zinc-blende BeS (space group F-43m), +2% biaxial strain in the (110) plane | mBEEF | atomic volume: 15 Å³ per atom
tetragonal barium titanium selenide (BaTiSe3) (space group P4mm, #99) | AM05 | calculated E_gap: 0.0 eV; vs expt.: BaTiSe3 (P31c): band gap 0.2 eV (lowest absorption edge in polarised infrared transmission)